TiNbOs (Cmcm)
functional: r2SCAN
net spin moment: 0.00 Bohr magnetons per atom

Sr2NiWO6 (strontium nickel tungstate) (No. 87)
functional: r2SCAN
theoretical band gap: 2.73 eV
experiment: band gap 3.3 eV (powder, UV-vis diffuse reflectance)

HfTiCu (No. 129)
functional: r2SCAN
compression modulus: 129 GPa

ScRhGe (No. 189)
functional: r2SCAN
cell volume per atom: 16.4 Å^3/atom

Mn3WO6 (No. 148)
functional: r2SCAN+rVV10
heat of formation: -2.15 eV/atom

TiGe (No. 62)
functional: r2SCAN
average formation energy E_f for a vacancy set: 1.69 eV

AlTi3N4 (No. 221), isolated Cl impurity
functional: r2SCAN
N-site substitutional solution enthalpy of Cl: 1.45 eV
enthalpy of solution of Cl substituting for N at the solubility limit: 3.72 eV
volume change per Cl atom substituting for N: 13.2 Å³

Zr3AsTe3 (P63/m), (10-10) surface
functional: r2SCAN
E_vac − EF: 4.95 eV

Na2ZnS2 (No. 72)
functional: r2SCAN
D_calc: 2.81 g/cm^3
energy relative to competing phases: 11 meV atom⁻¹
cohesive energy: 3.08 eV/atom

Sc3MgAl (Cmcm)
functional: r2SCAN
compression modulus: 64 GPa

(001) HfGeSe surface (No. 129), slab: large
functional: RPBE
O adsorption energy (RPBE): 0.94 eV
adsorption energy of OH calculated with the RPBE functional: -0.03 eV
RPBE adsorption energy of O relative to that of OH: 0.97 eV

Ag5Al (P-62m)
functional: r2SCAN
heat of formation: -0.03 eV/atom

PbNi2F9 (P321)
functional: r2SCAN
degree of flatness of the equilibrium particle shape: 1
Wulff-averaged surface energy: 0.52 J/m²
relative area of the {0001} form in the equilibrium morphology: 0.0 %

Ta5Ga2Sn (Fmmm)
functional: r2SCAN
cell volume per atom: 17.4 Å^3/atom

Ti2InC MAX phase
functional: r2SCAN
net spin moment: 0.00 Bohr magnetons per atom

PdNb2O6 (No. 15)
functional: r2SCAN+U+rVV10
D_calc: 4.92 g/cm^3
energy relative to competing phases: 209 meV atom⁻¹

MgAl2SiN4 (No. 31)
functional: HSE06
theoretical band gap: 5.68 eV

CdIBr (No. 160)
functional: r2SCAN+rVV10
D_calc: 5.47 g/cm^3
energy relative to competing phases: 16 meV atom⁻¹
cohesive energy: 2.29 eV/atom

Ca5Pb2SnBr16 (Cm)
functional: HSEsol
theoretical band gap: 3.68 eV

BiCuTe2 (P3m1)
functional: HSE06 with spin-orbit coupling
decrease in the HSE06 bandgap on including SOC: 1.04 eV

Ho2TeS2 (No. 164)
functional: r2SCAN
modulus of rigidity (G): 27 GPa
E-modulus: 70 GPa

MoIn3Al8Sb12 (No. 1)
functional: r2SCANh
theoretical band gap: 0.65 eV

LaCuW2O8 (No. 2), neutral V(O) center, O-rich
functional: r2SCAN
E_form: 4.67 eV

HgCd5O6 (No. 12), F(i) center
functional: r2SCAN
partial atomic volume of a single added F atom: 24.7 Å³
ΔM_tot of the cell on adding one F atom: 1 Bohr magnetons